ZrNbC2 in No. 166 (+0.75% strain applied along the [0001] axis) was studied in optB88-vdW (remark: doubtful: it includes the strain energy of another functional's geometry), where its E_strain equals 0.214 meV atom⁻¹.

Within DFT (PBE), an atomically thin sheet of SnSTe is found to have a DOS within ~0.2 eV of EF of 0.208 states/eV per atom.

Within DFT (PBEsol), TaCrN2 in No. 156 is found to have an atomic volume of 11.4 Å^3/atom.

Within DFT (r2SCAN), PtPb4C4Sn in No. 156 is found to have a theoretical density of 10.07 g/cm³, an average nearest-neighbor distance ⟨dNN⟩ of 2.314 angstrom, a lattice parameter a of 3.695 angstrom, a c of 16.60 angstrom and an average Pb-site bond length (first coordination sphere) of 2.385 angstrom.

Within DFT (PBE), a sheet of SnCdO2 is found to have a calculated E_gap of 1.62 eV.

cubic CsPbBr3 in Pm-3m (+2% uniaxial strain along [110]) was studied in CHGNet 0.3.0 (machine-learned potential), where its E_strain equals 0.281 meV atom⁻¹ and its axial stress under uniaxial loading (tensile positive) equals 0.090 GPa.

Within DFT (r2SCAN), KTaO3 in Pm-3m (started as P4/mbm) is found to have an energy per atom referenced to the Pnma structure of -285.0 meV atom⁻¹.

InGa3N3Sb in No. 156 (under biaxial strain of -2.4% in the (0001) plane, other dimensions fixed) was studied in GFN1-xTB (tight binding), where its E_strain equals 13.42 meV atom⁻¹ and its average in-plane stress (σxx + σyy)/2 (tensile > 0) equals -6.360 GPa.

Within DFT (PBEsol), Zn2Sn2GeO8 in No. 12 is found to have a formation energy from the elements of -1.62 eV per atom.

Within PET-OMat-S (machine-learned potential), Mg3Sb2 in No. 164 (biaxial ε∥ = -1%, (11-20) plane) (remark: without LO-TO splitting) is found to have an ω_max(Γ) of 240 cm-1.

Within rSCAN, Cd3BiNAs2 in No. 187 (at a pressure of 4.5 GPa) is found to have a calculated E_gap of 0.00 eV.

Experiment gives InGaP2 (alloy, F-43m) a highest zone-centre phonon of 372 cm⁻¹ (infrared transmission). CuAu-ordered InGaP2 in P-4m2 was studied in DFT (PBEsol) (remark: without LO-TO splitting), where its ω_max(Γ) equals 337 cm-1.

Within PBE+D3(BJ), In4Te2SeS in No. 156 (+1% axial strain along [11-20] at fixed cross-section) is found to have an E_strain of 0.313 meV atom⁻¹ and an axial stress under uniaxial loading (tensile positive) of 0.569 GPa.

ZrTiO4 in No. 65 (biaxial ε∥ = +0.5%, (001) plane) was studied in rigid-ion Morse (force field), where its atomic volume equals 11.7 Å^3/atom.

ZrSiC2 in P3m1 (+2% biaxial strain in the (0001) plane, other dimensions held) was studied in DFT (PBEsol) (remark: without LO-TO splitting), where its ω_max(Γ) equals 818 cm-1.

Na3TaNb2O9 in Amm2 was studied in HSE06@PBE, where its calculated minimum vertical band gap equals 4.424 eV.

In experiments on MoN (P63mc), the volume is 10.01 Å³/atom (diffraction). WC-type MoN was studied in MACE-MPA-0 (machine-learned potential), where its atomic volume equals 9.9 Å^3/atom.

Measurements on NaCl (Fm-3m) find a highest zone-centre phonon of 164 cm⁻¹ (film, far-infrared transmission). rock-salt NaCl in No. 225 (+3% strain applied along the [111] axis) was studied in PBE+D3 (remark: without LO-TO splitting), where its ω_max(Γ) equals 147 cm-1.

Experiment gives AlN (P63mc) a C33 of 389 GPa (wurtzite, 298 K) and a C44 of 118 GPa (hexagonal, single crystal, 298 K). Within DFT-LDA, w-AlN is found to have an elastic tensor component C33 of 373.8 GPa and an elastic tensor component C44 of 114.3 GPa.

ScInO3 in No. 194 (biaxial ε∥ = +3%, (10-10) plane) was studied in DFT (PBEsol) (remark: doubtful), where its E_strain equals 14.30 meV atom⁻¹.

Within WC, GeSiO4 in C2221 (on the lattice of SnSiO4) is found to have a mh* (harmonic average over directions) of 2.207 m_e.

Within DFT (PBEsol), Hf3ZrO8 in No. 38 (-0.8% strain applied along the [010] axis) is found to have an atomic volume of 10.8 Å^3/atom.

Within HSE06@PBE, beta-Ge3N4 in No. 176 is found to have a calculated E_gap of 3.30 eV.

Within PBE+rVV10L, β-MnNi (under biaxial strain of +2.4% in the (110) plane, other dimensions fixed) (remark: not the ground state) is found to have a DOS within ~0.4 eV of EF of 0.829 states/eV per atom and a maximum spin magnetic moment on a single atom of 3.517 μB.